formula  space group  case  theory  volume per atom [A^3/atom]  measured
SbAsN2O2  No. 1  -  mBEEF  17.5  -
CdAs2O6  No. 162  -  DFT (PBEsol)  11.2  volume 10.91 Å³/atom (293 K, diffraction)
lithium lanthanum lutetium telluride (Li2LaLuTe4)  No. 10  -  DFT (PBEsol)  28.4  -
moganite (SiO2)  C2/c  -  non-SCC DFTB (tight binding)  12.5  volume 12.67 Å³/atom (298 K, diffraction)
potassium lanthanum indium bromide (KLaIn2Br6)  No. 146  -  hybrid DFT (HSE06)  41.6  -
Ti3Mg2 intermetallic  No. 166  under biaxial strain of -1.6% in the (0001) plane  DFT (r2SCAN)  18.5  -
ZnSiPSb  No. 9  under biaxial strain of +1.5% in the (001) plane  DFT (r2SCAN)  23.1  -
AsNbO4  No. 36  -  DFT (r2SCAN)  13.1  -
ordered Rb0.5K1.5N2F  No. 8  P = 15 GPa  hybrid DFT (HSE06)  14.3  -
Mg2Pd  P-3m1  -  DFT (PBEsol)  17.2  -
wurtzite InP  -  under uniaxial strain of -2.4% in the [11-20] direction  Vashishta (force field)  25.5  unstrained InP (F-43m): volume 25.27 Å³/atom (diffraction)
cinnabar-type HgSe  No. 154  -  HSE06+D3  27.2  HgSe (F-43m): volume 28.15 Å³/atom (diffraction)